Crystal	Space group	measured	Functional	Remark	Result
Cu2ZnSnSe4	I-42m	Cu2ZnSnSe4 (I-4): formation enthalpy = -391.91 kJ/mol (298 K, calorimetry from elements)	PBE+D3	-	energy of formation -0.33 eV per atom
Ta₂Ba₃Se₉	P2₁/c	volume = 28.37 Å³/atom (273 K, diffraction)	MS2	-	volume 28.9 Å³ per atom
GaFeCo₂	Fm3̄m	formation enthalpy = -103.2 kJ/mol, or -0.2674 eV/atom (powder, 298 K, high-temperature direct synthesis calorimetry)	PBE0	-	energy of formation -0.26 eV per atom
α-Sr₃P₂O₈	-	bulk modulus = 89.5 GPa (powder, room-temperature synchrotron XRD in multianvil press to 20 GPa)	revPBE	-	bulk modulus 68 GPa
GaMnFe₂	Fm3̄m	-	optB88-vdW	in its own antiferromagnetic order	net moment 0.00 μB per atom
half-Heusler SnPdHf	-	volume = 20.83 Å³/atom (diffraction)	optB88-vdW	-	volume 21.3 Å³ per atom
corundum-type Mg4Ta2O9	P-3c1	a = 5.161, c = 14.043 Å	r²SCAN	-	lattice constant a 5.161 Å; lattice constant c 14.049 Å
Cr5Si3	I4/mcm	-	r²SCAN+D4	-	spin moment of Cr 2.26 μB; spin moment of Si 0.01 μB
C15 Cu₂Mg	-	bulk modulus = 88 GPa (single crystal, 300 K, adiabatic, from single-crystal elastic constants)	PET-OMAD, Reuss's bound at 300 K, on a structure that the potential relaxed and DFT didn't	-	bulk modulus 89 GPa
cubic Lu₂O₃	-	band gap = 5.5 eV	B3LYP	-	computed band gap 5.63 eV
NH6AsO4	I-42d	-	BLYP	-	electronic permittivity 2.47
YCo3B2	P6/mmm	-	revPBE+D3	-	spin moment of Co 0.00 μB